In experiments on unstrained Au3Cu (Pm-3m), the volume is 15.58 Å³/atom (diffraction).
Task: estimate the PBEsol+D3(BJ) result for Au3Cu (space group Pm-3m, cubic) ((001) in-plane biaxial strain of +0.5%).
Answer: volume 15.4 Å^3/atom

Measurements on AgCl (Fm-3m) find a volume of 21.33 Å³/atom (diffraction).
Task: estimate the rSCAN result for AgCl (space group F-43m).
Answer: volume 26.8 Å^3/atom